Computed values

Task: estimate the r²SCAN result for tetragonal GaBP2 in P-4m2, No. 115.
Answer: harmonic mean of the directional hole effective masses 0.264 mₑ, GH 85.44 GPa, Hill Young's modulus EH 207.5 GPa, c11 241.7 GPa and c12 37.44 GPa

Q: What does HSE06@PBE give for monoclinic NbTaLi2O6 in C2/m, No. 12 (-2.4% uniaxial strain along [100])?
A: The computed band gap is 5.65 eV.

Q: What does GGA-PBE give for a sheet of Hf2Zr2Se4Te3S (+2% uniaxial strain along a shortest lattice vector)?
A: The conduction band minimum below the vacuum level is 4.97 eV.

Q: What does GW (G₀W₀@PBE) give for zinc-blende gallium nitride in F-43m, No. 216 (+2.4% biaxial strain in the (110) plane)?
A: The computed minimum direct band gap is 2.395 eV.
When unstrained GaN (zinc-blende, F-43m) is measured, the band gap is 3.27 eV (approximate value).

Task: estimate the GGA-PBEsol result for L12 MgAg3 in Pm-3m.
Answer: density 8.511 g cm⁻³, average nearest-neighbor distance 2.884 Å, length of lattice vector a 4.079 Å and mean bond length between the Ag site and its 12 nearest neighbours 2.884 Å
Experimentally, it has a = 4.109 Å (diffraction).

Task: estimate the LAK result for a 2D sheet of W2SSe3 (remark: doubtful).
Answer: ionization potential (IP) 5.17 eV

Task: estimate the GGA-PBE result for trigonal NaKCl2 in P-3m1, No. 164 (-0.75% biaxial strain in the (0001) plane).
Answer: lowest zone-centre optic mode frequency (negative when imaginary) 93.48 cm^-1 and average high-frequency dielectric constant 2.408

Task: estimate the PET-OMat-S (machine-learned potential) result for tetragonal Ni4Pd2PtMn in P4mm, No. 99.
Answer: E_form -0.08 eV atom⁻¹

Task: estimate the GGA-PBEsol result for trigonal potassium hexafluorogermanate (+0.75% uniaxial strain along [0001]).
Answer: E_strained − E_unstrained -0.072 meV atom⁻¹ and uniaxial stress σ (positive in tension) 0.298 GPa

Task: estimate the GGA-PBE result for trigonal ZnHgCd2S4 in P3m1, No. 156.
Answer: volume per atom 24.7 Å^3/atom

Task: estimate the GGA-PBE result for rhombohedral BiZnK4As in R3m, No. 160 (+1% biaxial strain in the (10-10) plane).
Answer: E_strained − E_unstrained 0.747 meV atom⁻¹ and average in-plane stress (σxx + σyy)/2 (tensile > 0) 0.282 GPa

Q: What does PET-OMat-S (machine-learned potential) give for trigonal CoIrMo2 in P3m1, No. 156 (+1% biaxial strain in the (0001) plane)?
A: The volume per atom is 14.5 Å^3/atom.

Task: estimate the GGA-PBEsol result for rhombohedral manganese selenide (MnSe) in R-3m, No. 166 (+2% biaxial strain in the (11-20) plane).
Answer: net magnetization 0.00 Bohr magnetons per atom

Task: estimate the GGA-PBEsol result for RuCo2NiSi8 in Cm (+2% uniaxial strain along [001], other dimensions held).
Answer: computed band gap 0.00 eV

Q: What does GGA-PBE give for monoclinic VNb2WO8 in Pm, No. 6?
A: The net magnetization is 0.00 Bohr magnetons per atom.

Q: What does GGA-PBEsol give for a 2D sheet of MoSSe?
A: The length of lattice vector a is 3.203 Å, the average nearest-neighbor distance is 2.435 Å and the distance between the outermost atomic planes is 3.223 Å.

Q: What does HSE give for cubic TiSnBa2O6 in Fm-3m, No. 225?
A: The computed minimum direct band gap is 4.500 eV.

Task: estimate the MACE-MPA-0 (machine-learned potential) result for Mg2PbP2 in P-4m2 (remark: without LO-TO splitting).
Answer: highest-frequency Γ mode without LO–TO splitting 247 cm^-1

Task: estimate the PET-OMat-S (machine-learned potential) result for trigonal NiCoTiSi6 in P3m1, No. 156.
Answer: volume per atom 14.2 Å^3/atom

Task: estimate the GGA-PBE result for monoclinic Ge3Si3N8 in Cc, No. 9.
Answer: electron effective mass m* 0.47 mₑ

Task: estimate the GGA-PBE result for monoclinic AlAgSeTe in Cc, No. 9 (-3.6% biaxial strain in the (001) plane).
Answer: maximum first-shell Ag–neighbour separation r_max 2.766 Å and εzz (z normal to the (001) plane) 4.789 %

Task: estimate the DFT-LDA result for rhombohedral InAg in R-3m, No. 166.
Answer: computed band gap 0.00 eV

Task: estimate the MACE-MPA-0 (machine-learned potential) result for trigonal GaAlP2 in P3m1, No. 156.
Answer: volume per atom 20.9 Å^3/atom

Q: What does GGA-PBE give for orthorhombic Pb2SbVO6 in Pmm2, No. 25?
A: The net magnetization is 0.04 Bohr magnetons per atom.